DFT results

When a sheet of InS [No. 187] (2L) is calculated with LDA, the valence band maximum below the vacuum level is 6.19 eV. When the (11-20) surface plane of W<sub>2</sub>CO [No. 156] (film thickness 7.3 Å) is calculated with PBEsol, the EA is 4.53 eV. When a sheet of Bi<sub>2</sub>Sb<sub>2</sub>S<sub>3</sub>Te<sub>3</sub> [No. 8] (2L) is calculated with r2SCAN+D3(BJ) (remark: doubtful), the valence band maximum below the vacuum level is 5.98 eV. When the (11-20) surface plane of Ga<sub>2</sub>AlLi<sub>2</sub>As [No. 156] (film thickness 4.3 Å) is calculated with PBEsol, the EA is 3.55 eV. When Al<sub>7</sub>Ni<sub>6</sub>Ru [No. 123] is calculated with MS2 (remark: doubtful: it includes the strain energy of another functional's geometry), the heat of formation is -0.65 eV per atom. We ran PBE on the (100) surface plane of MnP-type WP [No. 62] (film thickness 14.2 Å) and found that its density of states N(E) averaged over approximately E<sub>F</sub> ± 0.2 eV is 0.495 states/eV per atom. When AgTi<sub>3</sub> [No. 194] is calculated with PBEsol, the density of states N(E) averaged over approximately E<sub>F</sub> ± 0.4 eV is 1.523 states/eV per atom. When the (001) surface of CuZnS4 [P21/c] (5.9 Å film) is calculated with PET-OMat-S (machine-learned potential), the surface formation energy is 0.12 J/m2. We ran PBE+D3(BJ) on rhombohedral MoS<sub>2</sub> and found that its computed E<sub>g</sub> (direct) is 1.774 eV. We ran r2SCAN on a substitutional Zr impurity at the Nb site (site 1 of 3) in NbTaP<sub>2</sub> [No. 8] (1-in-9 replacement) and found that its cell length a is 15.24 Å, its b is 3.334 Å, its cell length c is 10.04 Å, its mean distance between the dopant and its 6 nearest neighbours is 2.591 Å and its change in average atomic volume is 0.902 %. When β-NaS [No. 194] is calculated with PBEsol, the V/N is 21.6 Å³ per atom. Experiment gives NaS (R-3m) a volume of 26.23 Å³/atom (diffraction). We ran r2SCAN on the (11-20) surface plane of NiAs-type CrSb [No. 194] (film thickness 6.0 Å) and found that its density of states N(E) averaged over approximately E<sub>F</sub> ± 0.4 eV is 0.530 states/eV per atom, its near-E<sub>F</sub> spin polarization is 20.16 % and its maximum local spin moment is 3.701 μB. We ran PBEsol on InAl<sub>2</sub>ScO<sub>6</sub> [No. 146] and found that its isotropic shear modulus μ (Hill approximation) is 101.5 GPa, its VRH Young's modulus is 257.6 GPa, its elastic stiffness constant C<sub>11</sub> is 378.1 GPa, its elastic stiffness constant C<sub>12</sub> is 167.6 GPa, its elastic stiffness constant C<sub>13</sub> is 96.68 GPa and its elastic stiffness constant C<sub>33</sub> is 251.4 GPa. We ran PBE on a (001) film of Ca2CuO3 (about 12 Å thick) and found that its work function Φ is 2.67 eV. When Si<sub>2</sub>CGe [No. 31] is calculated with PBEsol, the cell length a is 3.381 Å, the b is 7.146 Å, the cell length c is 4.867 Å, the mass per unit volume is 3.977 g/cm³, the ⟨d<sub>NN</sub>⟩ is 2.016 Å and the shortest nearest-neighbor distance is 1.908 Å. We ran PBE+D3(BJ) on a neutral S-on-C antisite defect in Al<sub>2</sub>CS [No. 160] (supercell of 28 atoms) (remark: doubtful) and found that its total spin moment per cell is 0.173 μB and its maximum local spin moment is 0.004 μB. We ran SevenNet-0 (machine-learned potential) on Ni<sub>2</sub>Pt<sub>2</sub>Co<sub>3</sub>Mn [No. 12] and found that its V/N is 12.4 Å³ per atom. We ran r2SCAN+rVV10 on the (10-10) surface plane of SiC [No. 194] (film thickness 9.9 Å) and found that its work function Φ is 6.26 eV. Experimentally, SiC (phase not stated) has a work function of 3.5 eV (thermionic emission). When the (11-20) surface plane of Al<sub>5</sub>P<sub>2</sub>As<sub>3</sub> [No. 160] (film thickness 8.0 Å) is calculated with PBE+D4, the valence band maximum below the vacuum level is 5.50 eV. We ran r2SCAN on a substitutional Mn impurity at the Ti site in Mo<sub>4</sub>W<sub>2</sub>TaTi [No. 166] (1-in-4 replacement) (remark: doubtful: it includes the strain energy of another functional's geometry) and found that its substitutional energy is 1.43 eV. When a substitutional N impurity at the O site in romarchite (SnO) (1-in-16 replacement) is calculated with LDA, the density of states N(E) averaged over approximately E<sub>F</sub> ± 0.4 eV is 0.099 states/eV per atom. We ran BLYP on the (110) surface plane of Al<sub>2</sub>CuRu [No. 123] (film thickness 4.3 Å) (remark: doubtful: it includes the strain energy of another functional's geometry) and found that its surface formation energy is 1.18 J/m2. When a substitutional P impurity at the S site in SrS<sub>2</sub> [No. 140] (1-in-16 replacement) is calculated with r2SCAN, the cell length a is 6.113 Å, the cell length c is 7.763 Å, the average nearest-neighbor distance at the doped site is 2.101 Å and the change in average atomic volume is 0.547 %. When NbVO<sub>4</sub> [No. 109] is calculated with PBEsol, the V/N is 10.8 Å³ per atom. When Co2SbAsSe2 [P21] is calculated with PET-OMat-S (machine-learned potential), the isotropic shear modulus μ (Hill approximation) is 72.79 GPa, the VRH Young's modulus is 180.9 GPa, the VRH Poisson's ratio is 0.243, the longitudinal wave speed c<sub>L</sub> in a polycrystal is 5.306 km/s, the transverse elastic wave velocity in the polycrystal is 3.092 km/s and the Debye temperature derived from elastic moduli is 395.8 K. We ran PBEsol on the (100) surface plane of NbTaO<sub>5</sub> [No. 31] (film thickness 9.6 Å) and found that its valence band maximum below the vacuum level is 6.04 eV. When Na3In2CoO6 [C2/m] is calculated with PET-MAD-S 1.6 (machine-learned potential), the V/N is 11.3 Å³ per atom. We ran LDA on a sheet of Sn<sub>2</sub>SSe [No. 38] (4L) and found that its computed E<sub>g</sub> (direct) is 0.397 eV. When Mg2CdZnO4 [P4mm] is calculated with MACE-MPA-0 (machine-learned potential), the lowest ω<sub>opt</sub>(Γ) (< 0 if imaginary) is 81.08 cm-1. We ran WC on a neutral Nb-on-Ta antisite defect in NbTaC [No. 156] (27-atom supercell, referenced to the pure elements) (remark: doubtful: it includes the strain energy of another functional's geometry) and found that its defect formation energy is 0.18 eV. When Mg<sub>2</sub>GeO<sub>4</sub> [No. 122] is calculated with MACE-MPA-0+D3(BJ) (machine-learned potential), the V/N is 12.3 Å³ per atom. When Mg2GeO4 (Fd-3m) is measured, the volume is 10.01 Å³/atom (diffraction). When the (010) surface of PtNiGe2 [Pmc21] (18.2 Å film) is calculated with LDA (remark: doubtful: it includes the strain energy of another functional's geometry), the surface formation energy is 1.98 J/m2.